Computed values

Calculations on Sr4PBiS (space group I4mm) with vdW-DF-cx yield an enthalpy of formation of -1.3 eV/atom.

With RPA@r2SCAN, we obtain for CsCl-type InPd an enthalpy of formation of -0.6 eV/atom. When InPd (Pm-3m) is measured, the formation enthalpy is -122.8 kJ/mol, or -0.6364 eV/atom (powder, 320 K, liquid-tin solution calorimetry).

Calculations on cubic InTe$_2$ (space group Pa-3, No. 205) with HSE06+D3(BJ) yield an enthalpy of formation of -0.1 eV/atom.

Calculations on trigonal AlCuO$_5$Sc$_2$ (space group P3m1, No. 156) with DFT (LDA) (remark: doubtful: it includes the strain energy of another functional's geometry) yield an enthalpy of formation of -3.0 eV/atom.

With hybrid DFT (HSE06), we obtain for Fe3Pt4Si (space group I4/mmm) an enthalpy of formation of -0.6 eV/atom.

Calculations on NbRuGe (space group P-6m2) with revTPSS yield an enthalpy of formation of -0.5 eV/atom.

Calculations on Cu2HgSiSe2Te2 (space group Ama2) with DFT (PBEsol) yield an enthalpy of formation of -0.1 eV/atom.

Calculations on tetragonal Ca$_2$Rh (space group I4/mcm, No. 140) with OFR2 (remark: doubtful: it includes the strain energy of another functional's geometry) yield an enthalpy of formation of -0.3 eV/atom.

Calculations on monoclinic GeInSb (space group Cm, No. 8) with TM (remark: doubtful: it includes the strain energy of another functional's geometry) yield an enthalpy of formation of 0.1 eV/atom.

With DFT (LDA), we obtain for triclinic Ag$_2$BaHfS$_2$SeTe (space group P1, No. 1) (remark: doubtful: it includes the strain energy of another functional's geometry) an enthalpy of formation of -1.0 eV/atom.

Calculations on rhombohedral copper dioxide (CuO$_2$) (space group R-3m, No. 166) with SevenNet-0 (machine-learned potential) (remark: doubtful: it includes the strain energy of another functional's geometry) yield an enthalpy of formation of -0.1 eV/atom.

Calculations on tetragonal Ag$_2$BiLiSe$_4$ (space group I-4, No. 82) with DFT (r2SCAN) yield an enthalpy of formation of -0.3 eV/atom.